Computed values

Crystal & Symmetry & Case & Functional & Remark & Calculated band gap [eV] & experiment \\
\hline
zinc-blende ZnS & #216 & (110) face, 7.6 Å film & PBE0@PBE & - & 4.42 & bulk ZnS (sphalerite, F-43m): band gap 3.54 eV (298 K) \\
BeZnO2 & I-42d & (110) surface, 7.6 Å film & HSE06@PBE & - & 4.35 & - \\
tetragonal KMnP & #129 & - & PBE & not the ground state & 0.00 & - \\
MoSi2-type Cr$_{2}$Al & - & (100) face, 7.3 Å film & RPBE & doubtful & 0.00 & - \\
GeSi2N4 & P21/m & - & LDA & - & 3.80 & - \\
zinc-blende gallium phosphide & #216 & (110) face, 17.3 Å film & PBE0@PBE & - & 2.35 & bulk GaP (zincblende, F-43m): band gap 2.25 eV (indirect) \\
monoclinic AlGa$_{3}$N$_{4}$ & #8 & (010) face, 4.7 Å film & PBEsol & - & 1.46 & Al0.25Ga0.75N (alloy): optical gap 4.2 eV (film, nanostructure, 10 K, approximate absorption edge, waveguide layer in GaN quantum dot heterostructure, photoluminescence excitation) \\
tetragonal SrAuSi$_{3}$ & #107 & (100) face, 4.4 Å film & BLYP & - & 0.00 & bulk SrAuSi3 (BaNiSn3 type, I4mm): band gap 0 eV (a metal, no gap) \\
matlockite PbFCl & - & (100) face, 4.1 Å film & RPBE & - & 3.65 & bulk PbFCl (P4/nmm): optical gap 4.59 eV (single crystal, transmission edge) \\
PtNi2 & P-3m1 & (10-11) surface, 10.7 Å film & PBEsol & - & 0.00 & - \\
rhombohedral MgZnO$_{2}$ & #166 & (11-20) face, 7.6 Å film & PBEsol & - & 0.70 & MgZnO2 (alloy, P63mc): band gap 4.5 eV (film) \\
PtCs2Cl3F3 & Fmm2, no. 42 & - & HSEsol & - & 3.51 & - \\
CdHg4Se5 & I-4m2 & (100) surface, 4.4 Å film & AM05 & - & 1.56 & - \\
trigonal Li$_{2}$SnN$_{2}$ & #164 & - & HSE06 & - & 3.19 & - \\
orthorhombic Cs$_{2}$Ga$_{2}$Br$_{3}$Cl$_{3}$ & #42 & (110) face, 15.0 Å film & HSE06 & - & 1.66 & - \\
tetragonal europium iron arsenide (EuFe$_{2}$As$_{2}$) & #139 & (101) face, 7.4 Å film & PBEsol & - & 0.00 & bulk EuFe2As2 (tetragonal ThCr2Si2-type, I4/mmm): band gap 0 eV (metallic, no gap) \\